DFT results

formula; symmetry; system; functional; remark; result; experimental value
ilmenite-type lithium tantalate; -; -; DFT-PBE; -; static permittivity 22.7; LiTaO3 (R3c): static permittivity 45 (single crystal)
tungsten trioxide (WO3); Pm-3m, no. 221; -; DFT (r2SCAN); -; bulk modulus 258 GPa; WO3 (P21/c): bulk modulus 27 GPa
Sn4S5Se3; -; 2D sheet; DFT (LDA); doubtful; ionization energy 6.29 eV; -
Cd2SnZnO4; Amm2, no. 38; pressure: 2 GPa; PBE+D3(BJ); doubtful; "lattice constant a 4.333 Å; lattice constant b 7.006 Å; lattice constant c 7.146 Å; longest distance from O to its first shell of neighbours 2.316 Å; change in volume -2.236 %"; -
LaMnSi; P4/nmm, no. 129; ferromagnetic (110) sheets with alternating magnetization; DFT (r2SCAN); doubtful: it includes the strain energy of another functional's geometry; energy relative to the ferromagnetic start -20.39 meV per Mn atom; -
Mg3SbH3; Pm-3m, no. 221; -; WC; -; hole mass (harmonic mean over directions) 0.567 m_e; -
Tl-1201 (Sr2CuTlO5); -; -; DFT-PBE; -; energy of formation -1.56 eV/atom; -
Bi3SbSe3Te3; Cm, no. 8; (001) biaxial strain, ε = +2%; GFN1-xTB (tight binding); -; volume 28.3 Å³/atom; -
Au2ZnGeS4; I-42m, no. 121; -; LDA+U; -; volume 20.1 Å³/atom; -
BiAlO3; R3m, no. 160; (0001) biaxial strain, ε = +3%; mBJ; -; hole mass (harmonic mean over directions) 1.545 m_e; -
LaFeSi; P4/nmm, no. 129; uniaxial strain ε = -3% along [001]; DFT (r2SCAN); without LO-TO splitting; top optical phonon 378 cm-1; -
FeNiO3; R-3; -; DFT-PBEsol; -; "density of states within about 0.2 eV of the Fermi level 0.683 states/eV per atom; largest spin moment on one atom 1.296 μB"; -
LiInO2; R-3m; -0.75% uniaxial strain along [0001]; LAK; -; "energy relative to the unstrained cell 0.253 meV/atom; uniaxial stress, positive in tension -0.825 GPa"; -
NbNF; Cmmm, no. 65; -; DFT-PBEsol; -; lowest optical phonon at the zone centre (negative if imaginary) -71.87 cm⁻¹; -
beta-manganese pyrovanadate; -; uniaxial strain ε = +1.5% along [100]; DFT (r2SCAN); doubtful; hole mass (harmonic mean over directions) 0.720 m_e; -
Al3PAs2; P3m1, no. 156; -; DFT-PBE; -; hole mass (harmonic mean over directions) 0.276 m_e; -
lead zirconate (PbZrO3); Cmcm, no. 63; -; DFT-PBEsol; -; volume 14.0 Å³/atom; PbZrO3 (Pbam): volume 14.25 Å³/atom (300 K, diffraction)
B2 TiAu; -; -; DFT (r2SCAN); -; "density of states within about 0.2 eV of the Fermi level 0.771 states/eV per atom; mean Fermi velocity 3.681 10⁵ m/s; spin polarisation near the Fermi level 19.28 %; shear modulus (Hill average) 23.56 GPa; Young's modulus (Hill average) 67.10 GPa; elastic constant C11 148.2 GPa"; -
MoSiC2; P63mc, no. 186; -; DFT (LDA); -; density of states within about 0.2 eV of the Fermi level 0.352 states/eV per atom; -
ReMn5Pt2; P4/mmm, no. 123; (001) biaxial strain, ε = -3%; DFT-PBE; -; volume 12.6 Å³/atom; -
Pd2GeSi; Pmn21, no. 31; -; DFT-PBE; -; lowest optical phonon at the zone centre (negative if imaginary) 90.08 cm⁻¹; -
Li2HgBi; F-43m, no. 216; -; r2SCAN+SOC; -; energy of formation -0.25 eV/atom; -
In3GaSe3S; P3m1, no. 156; (0001) biaxial strain, ε = -0.75%; PBE+D3(BJ); -; strain normal to the (0001) plane 0.456 %; -
technetium mononitride (TcN); P63/mmc, no. 194; +2.4% biaxial strain in (0001), no Poisson relaxation; DFT-PBE; -; "density of states within about 0.2 eV of the Fermi level 0.723 states/eV per atom; mean Fermi velocity 5.088 10⁵ m/s; mean in-plane stress, positive in tension 14.63 GPa"; -